GeO8Sn3 (Immm)
functional: DFT (LDA)
average volume per atom: 11.2 Å3/atom

1T-S2Ta (P-3m1)
functional: DFT (LDA)
average volume per atom: 17.6 Å3/atom
expt.: S2Ta (Fmm2): volume = 35.06 Å³/atom (diffraction)

GeHfO8Ti2 (Pm)
functional: DFT-PBE
average volume per atom: 17.4 Å3/atom

wurtzite SnC (P63mc)
functional: DFT (LDA)
average volume per atom: 15.6 Å3/atom

BiLi2NbO6 (Amm2)
functional: MACE-MPA-0+D3(BJ) (machine-learned potential)
average volume per atom: 14.9 Å3/atom

GeHfO8Si2 (P-1)
functional: DFT-PBEsol
average volume per atom: 9.2 Å3/atom

C2NbTa (P-6m2)
functional: SevenNet-l3i5 (machine-learned potential)
average volume per atom: 11.7 Å3/atom

InCu3O2 (R-3m)
functional: MACE-MPA-0 (machine-learned potential)
average volume per atom: 16.0 Å3/atom

Pb3S3SnTe (P4/mmm)
functional: DFT-PBE
average volume per atom: 28.7 Å3/atom

HfS6Sn2 (R-3)
functional: PET-OMat-S+D3(BJ) (machine-learned potential)
average volume per atom: 22.4 Å3/atom

GaTe2Tl (I4/mcm)
functional: vdW-DF-cx
average volume per atom: 30.2 Å3/atom
expt.: volume = 30.48 Å³/atom (diffraction)

Nb3O8V (Immm)
functional: SevenNet-0 (machine-learned potential)
average volume per atom: 12.2 Å3/atom

Ti2PtAu (P4/mmm)
functional: DFT-PBEsol
average volume per atom: 15.6 Å3/atom

BiSbSeTe2 (R3m)
functional: PET-OMat-S+D3(BJ) (machine-learned potential)
average volume per atom: 30.6 Å3/atom

AlGaInSb3 (P3m1)
functional: DFT-PBEsol
average volume per atom: 30.8 Å3/atom

As2GaIn (P3m1)
functional: PBE+D3
average volume per atom: 26.6 Å3/atom

Ba2S3Zn (Pnma)
functional: DFT-PBE
average volume per atom: 27.5 Å3/atom
expt.: volume = 26.74 Å³/atom (diffraction)

hcp Tc
functional: DFT-PBEsol
average volume per atom: 14.0 Å3/atom
expt.: volume = 14.30 Å³/atom (diffraction)

WSeTe (P63mc)
functional: rev-vdW-DF2
average volume per atom: 22.9 Å3/atom

Nb2O8ScY (P2)
functional: SevenNet-0 (machine-learned potential)
average volume per atom: 12.7 Å3/atom

CGe3O16Si4 (C2)
functional: MACE-MPA-0 (machine-learned potential)
average volume per atom: 14.2 Å3/atom

LuAlO3 (R32)
functional: DFT-PBE
average volume per atom: 11.1 Å3/atom

IrNa8O8Pt (P4/m)
functional: DFT-PBEsol
average volume per atom: 13.2 Å3/atom

MgO2Zn (Cmmm)
functional: DFT-PBE
average volume per atom: 12.8 Å3/atom

O2Zr (Pnma)
functional: DFT-PBEsol
average volume per atom: 11.8 Å3/atom
expt.: O2Zr (P21/c): volume = 11.70 Å³/atom (diffraction)

orthorhombic Ge2Mo
functional: DFT-PBE
average volume per atom: 16.2 Å3/atom
expt.: volume = 15.65 Å³/atom (diffraction)

HfN2Zr (P4/mmm)
functional: DFT-PBEsol
average volume per atom: 11.6 Å3/atom

Al2AsP (Cm)
functional: PET-MAD-S 1.6 (machine-learned potential)
average volume per atom: 21.7 Å3/atom

AlInPSb (Pm)
functional: PET-MAD-S 1.6 (machine-learned potential)
average volume per atom: 27.3 Å3/atom

MoO9W2 (Cmmm)
functional: MACE-MPA-0 (machine-learned potential)
average volume per atom: 15.6 Å3/atom

PTa (I4_1md)
functional: DFT-PBEsol
average volume per atom: 15.5 Å3/atom

zinc-blende GeSn
functional: MACE-MPA-0 (machine-learned potential)
average volume per atom: 28.5 Å3/atom